Computed values

compound; symmetry; theory; cell volume per atom [Å3/atom]; measured
rubidium tetrachlorocuprate (Rb2CuCl4); No. 64; PBE+D3; 28.1; volume = 28.70 Å³/atom (diffraction)
CsTmZnTe3; No. 63; rev-vdW-DF2; 35.0; volume = 34.86 Å³/atom (153 K, diffraction)
PdSe; P42/mbc; r2SCANh; 19.9; volume = 19.50 Å³/atom (153 K, diffraction)
h-YMO; No. 185; MS2; 12.3; volume = 12.37 Å³/atom (180 K, diffraction)
ZnSc2S4; No. 227; vdW-DF2; 22.1; -
argyrodite-type Ag8SiS6; No. 33; HSE06+D3; 18.8; volume = 19.59 Å³/atom (diffraction)
K4Ge(P2S6)2; C2/c; PBEsol; 25.7; volume = 25.91 Å³/atom (293 K, diffraction)
diamond cubic tin; -; HSE06; 35.3; volume = 34.19 Å³/atom (diffraction)
9R-BaRuO3; R-3m; rev-vdW-DF2; 13.7; volume = 13.78 Å³/atom (diffraction)
CeIn3; No. 221; revPBE+D3; 24.8; volume = 25.80 Å³/atom (diffraction)
rock-salt rubidium chloride; No. 225; rev-vdW-DF2; 35.4; volume = 35.60 Å³/atom (diffraction)
ZrTe3O8; No. 206; r2SCANh; 15.3; volume = 15.06 Å³/atom (293 K, diffraction)
L12 Fe3Pt; No. 221; B3LYP; 13.9; volume = 14.49 Å³/atom (diffraction)
CaWO4; I41/a; r2SCAN+rVV10; 12.8; volume = 13.04 Å³/atom (298 K, diffraction)
D022 TaPd3; No. 139; OFR2; 15.0; volume = 15.01 Å³/atom (diffraction)
hexagonal Sc3In; -; PBEsol; 22.3; volume = 23.13 Å³/atom (diffraction)